[r2SCAN meta-GGA] Mg2ZnO3 (Immm): lattice constant a = 2.989 Å, lattice constant b = 4.221 Å, lattice constant c = 8.958 Å, density = 4.760 g/cm³, mean distance to the nearest neighbour = 2.096 Å, shortest distance from Mg to its first shell of neighbours = 2.089 Å
[r2SCAN meta-GGA] Ti3AlC (Pm-3m): lattice constant a = 4.167 Å, density = 4.190 g/cm³, mean distance to the nearest neighbour = 2.256 Å, shortest distance from C to its first shell of neighbours = 2.084 Å, longest distance from C to its first shell of neighbours = 2.084 Å; vs experimental value: a = 4.156 Å (powder)